{"formula": "Al2 Ga1 N3", "sg": "Cm, No. 8", "xc": "DFT-LDA", "theoretical minimum direct band gap [eV]": 3.250, "experimental value": "Al2 Ga1 N3 (alloy, P63mc): band gap 4.87 eV (film, optical transmittance and reflectance)"}
{"formula": "HfSiO4", "sg": "P21/c", "xc": "DFT (PBEsol)", "theoretical minimum direct band gap [eV]": 3.063}